Crystal	Space group	Case	Method	Remark	Result	measured
Nb6Mo2WPt3	Immm	-	AM05	doubtful: the cells may differ in a second way, such as a distortion that only some of them made, so their differences needn't come from the stated change	density of states within about 0.4 eV of the Fermi level 1.022 states/eV per atom	-
LiMgTlO3	Imm2	-	DFT-HSE06	-	calculated smallest direct gap 2.715 eV	-
ZrMn3CoCu	R3m	-	DFT (LDA)	doubtful: it includes the strain energy of another functional's geometry	energy of mixing from ZrCo4Cu and ZrMn4Cu in the F-43m structure -0.776 meV/atom	-
Au2MgZn	P4/mmm	-	DFT-r2SCAN	-	lowest optical phonon at the zone centre (negative if imaginary) 58.73 cm⁻¹	-
CdHgS2	R3m	-	DFT-PBEsol	-	volume 25.0 Å³/atom	-
NbZr3C4	Pmmm	-	DFT-r2SCAN	-	electron-phonon coupling constant λ 0.507; electrons' mean free path at 300 K 6.886 nm	-
HfAlC2	P4/mmm	-2.4% uniaxial strain along [001]	vdW-DF-cx	-	density of states within about 0.2 eV of the Fermi level 0.588 states/eV per atom; mean Fermi velocity 4.490 10⁵ m/s; energy relative to the unstrained cell 6.886 meV/atom; uniaxial stress, positive in tension -8.368 GPa	-
Ta2Nb3Bi	Amm2	-	DFT-HSE06	-	density of states within about 0.4 eV of the Fermi level 0.537 states/eV per atom; highest zone-centre vibration of the computed cell 231.1 cm⁻¹; energy of mixing from Nb5Bi and Ta5Bi in the Cmmm structure 21.62 meV/atom	-
LiZnP	P6_3mc	-	HLE16	-	mean electronic relative permittivity 8.537; long-wavelength refractive index (mean over directions) 2.922; birefringence (extraordinary less ordinary index) 0.075	-
Ag3Sn	Pm-3m	-	DFT-PBEsol	-	bulk modulus 101 GPa	-
NaZn2AlTe4	I-42m	-	HISS	-	calculated smallest direct gap 2.490 eV; hole mass (harmonic mean over directions) 0.389 m_e; shear modulus (Hill average) 14.78 GPa; Young's modulus (Hill average) 39.58 GPa; elastic constant C11 56.43 GPa; elastic constant C12 32.62 GPa	-
Sn2HfF8	C2/m	-	rVV10	-	lattice constant a 10.35 Å; lattice constant b 7.686 Å; lattice constant c 4.983 Å; density 5.014 g/cm³; mean distance to the nearest neighbour 2.095 Å; β of the conventional cell 108.3 °	-
ordered Sn0.1Si0.4Ge0.5	Imm2	-	DFT-PBEsol	-	formation energy 0.04 eV/atom	-
NiSn4	Fmmm	-	PET-OMat-S (machine-learned potential)	-	volume 24.6 Å³/atom	-
ordered Mg0.5Zn0.5O	Cmmm	+0.5% biaxial strain in the (001) plane	revPBE0	-	calculated smallest direct gap 4.561 eV	Mg0.5Zn0.5O (alloy, P63mc): band gap 4.5 eV (film)
Ti5Al2	C2/m	at 6 GPa	DFT-HSE06	-	volume 15.8 Å³/atom	-